lithium phosphate (I$\bar{4}$2m) was studied in r2SCAN meta-GGA, where its volume per atom equals 9.6 Å3/atom. In experiments on Li3PO4 (Pnma), the volume is 9.89 Å³/atom (diffraction).

FeSc2TaS6 (P3m1) was studied in r²SCAN+rVV10, where its volume per atom equals 20.4 Å3/atom.

ZnGaON (Pmc2$_{1}$) was studied in r2SCAN meta-GGA, where its volume per atom equals 11.7 Å3/atom.

Within r²SCAN+rVV10, Y$_{2}$SbO$_{5}$ (P2$_{1}$) is found to have a volume per atom of 13.6 Å3/atom.

ZnPtO$_{2}$ (P3m1) was studied in r2SCAN meta-GGA, where its volume per atom equals 12.4 Å3/atom.

Within r²SCAN+rVV10, SrMo$_{6}$Se$_{6}$ (P$\bar{6}$) is found to have a volume per atom of 22.4 Å3/atom.

Bi$_{2}$OS$_{2}$ (P4/nmm) was studied in vdW-DF3-opt2, where its volume per atom equals 21.9 Å3/atom.

Sr$_{3}$SnO$_{4}$ (P6$_{3}$mc) was studied in r2SCAN meta-GGA, where its volume per atom equals 17.3 Å3/atom.

Within r²SCAN+U, Mg$_{3}$MnV$_{2}$O$_{6}$ (P2/m) is found to have a volume per atom of 9.8 Å3/atom.

PdGa$_{2}$S$_{4}$ (Pnnm) (no spin) was studied in r²SCAN+rVV10, where its volume per atom equals 20.9 Å3/atom.

Within r2SCAN meta-GGA, Ca4Ga5As (Cm) is found to have a volume per atom of 22.6 Å3/atom.

Ag$_{2}$SiO$_{3}$(O$_{2}$) (I4$_{1}$/a) was studied in r2SCAN meta-GGA, where its volume per atom equals 13.1 Å3/atom.

Co$_{2}$NiCuBe$_{3}$ (I4mm) was studied in r2SCAN meta-GGA, where its volume per atom equals 9.3 Å3/atom.

Within r2SCAN meta-GGA, CaSiO$_{2}$ (P2$_{1}$) is found to have a volume per atom of 14.8 Å3/atom.

Within r2SCAN meta-GGA, Ag2 Hf1 O5 Rh1 (P1) is found to have a volume per atom of 12.8 Å3/atom.

Within r2SCAN meta-GGA, Nb2V4CrMnSiB4 (P4/mcc) is found to have a volume per atom of 11.0 Å3/atom.